Formula & Space group & Case & Theory & Remark & Result & measured \\
\hline
CuLa$_{4}$O$_{7}$ & C2/m & Hf$_\text{La}$ center (8-fold site), 1 of 12 replaced & HSE12s & - & density of states within about 0.4 eV of the Fermi level 0.007 states/eV per atom & - \\
ordered CdS$_{0.5}$Se$_{0.5}$ & Pmmn & - & r²SCAN+D3(BJ)-ATM & - & volume 21 Å³/atom & - \\
AsCsH & C2/m & (010) surface plane, 14.1-Å-thick slab & r2SCAN & - & ionization energy 2.5 eV & - \\
CaSiN2 & Pna21 & S substituting for N (site 2 of 2), 1 in 16 & r²SCAN+D3(BJ)-ATM & - & calculated widest gap near the Fermi level 3.382 eV; calculated gap between filled and empty levels 0.000 eV & undoped CaSiN2 (Pbca): optical gap 4.5 eV (at an unstated temperature, by diffuse reflectance) \\
ordered Ta$_{0.5}$Nb$_{0.5}$MoC & P3m1 & Zr$_\text{Ta}$ center, 1 of 4 replaced & MACE-MPA-0 (machine-learned potential) & - & substitution energy 0.0 eV & - \\
In$_{6}$N$_{8}$SiZn & P$\bar{4}$2m & Sb$_\text{Si}$ center, 1 of 4 replaced & r²SCAN+rVV10 & doubtful & net spin moment of the cell 0.500 μB; largest spin moment on one atom 0.025 μB & - \\
Co$_{7}$Rh$_{4}$Ru$_{3}$ & P3m1 & Mn$_\text{Co}$ center (site 1 of 7), 14.3% Mn substitution & PBEsol & - & lattice constant a 2.612 Å; lattice constant c 28.47 Å; mean distance from the doped site to its 12 nearest neighbours 2.495 Å; change in volume per atom -0.640 % & - \\
ZrNi6Ge6 & P-31m & Al substituting for Ge (site 2 of 3), 1 in 18 & r2SCAN & - & substitution energy -0.8 eV & - \\
SrNiZnGe2 & F222 & - & GAM & - & volume 20 Å³/atom & - \\
CaGeMg & P4/nmm & - & PBEsol & - & bulk modulus 48 GPa & - \\
InPd$_{3}$ & Fmmm & - & PET-OMAD-S (machine-learned potential) & - & volume 16 Å³/atom & - \\
Ge$_{2}$I$_{6}$Sr & C2/m & - & LDA & doubtful: it includes the strain energy of another functional's geometry & formation energy -1.1 eV/atom & - \\